Calculated properties

Formula; Symmetry; System; Theory; Remark; Conduction band minimum below the vacuum level [eV]; experiment
SnGe3O4; -; sheet; HSE06 hybrid DFT; doubtful; 2.71; -
tetragonal Cs2HgO2 (110); I4/mmm, no. 139; film thickness 12.8 Å; HSE06@PBE; -; 1.30; -
monoclinic aluminum chloride; C2/m, no. 12; free-standing 2D crystal, 1L nanosheet; PBE+rVV10L; -; 2.29; -
Bi2Te3; R-3m; sheet, 1 layer; r2SCAN+D3(BJ); -; 4.23; Bi2Te3 (R-3m): electron affinity = 5.2 eV
GeSb2Te4; R3m; sheet, 1 layer; DFT-LDA; doubtful; 4.35; -
SnSSe; P2/m; sheet, 2 layers; optB88-vdW; -; 5.59; -
zirconium silicate; -; (001) surface slab, thickness of about 8 Å, with substitution of the outermost O by Se; DFT (PBEsol); -; 4.50; -
trigonal ordered In0.5Al0.5P (11-20); P3m1, no. 156; film thickness 18.0 Å; DFT-LDA; -; 4.19; -
rhombohedral Ga2AsBi (11-20); R3m, no. 160; film thickness 8.4 Å; revPBE; -; 3.42; -
SiO2; -; (110) film, about 12 Å thick, with Se for the outermost O; PBE0@PBE; -; 3.24; -
Ge2SSe; P21/m; sheet, 3 layers; rev-vdW-DF2; -; 3.77; -
InGaS3; R3c; (11-20) surface, 6.4 Å film; DFT (PBEsol); -; 4.99; -
beta-gallium oxide (100); -; film thickness 11.9 Å; DFT (PBE); -; 4.75; electron affinity = 4 eV (single crystal, (100) face, photoemission spectroscopy)
Pb2SeTe; P4mm; (110) surface, 12.7 Å film; r2SCAN meta-GGA; -; 3.59; -
CdCl2-type cadmium bromide; R-3m, no. 166; free-standing 2D crystal, thickness of 2 layers; HSE06 hybrid DFT; -; 3.75; -
w-boron nitride (10-10); -; film thickness 13.2 Å; DFT (PBEsol); -; 2.71; BN (cubic, F-43m): electron affinity = -0.3 eV
trigonal MgCdZn2O4 (11-20); P3m1, no. 156; film thickness 5.0 Å; DFT (PBEsol); -; 4.24; -
rhombohedral bismuth antimonide (11-20); R3m, no. 160; film thickness 6.7 Å; WC; -; 4.35; -
hydrophilite (calcium chloride); -; (010) surface plane, film thickness 19.2 Å; HSE06@PBE; -; 1.99; -
karrooite (magnesium dititanate); -; (001) surface plane, film thickness 15.2 Å; r2SCAN meta-GGA; -; 3.86; -
α-gallium nitride (10-10); -; film thickness 13.9 Å; revPBE; -; 3.82; electron affinity = 4.06 eV ((10-10) face, scanning tunnelling spectroscopy in vacuum)
trigonal ordered PtSe1.5Te0.5; P3m1, no. 156; free-standing 2D crystal, 1L nanosheet; PBE+D3(BJ); doubtful; 4.92; -
wurtzite indium arsenide (10-10); P63mc, no. 186; film thickness 11.2 Å; WC; -; 4.19; InAs (zincblende, F-43m): electron affinity = 4.9 eV (298 K)
beta-GaSe; P63/mmc; sheet, 3 layers; SCAN; -; 3.88; GaSe (phase not stated): electron affinity = 3.35 eV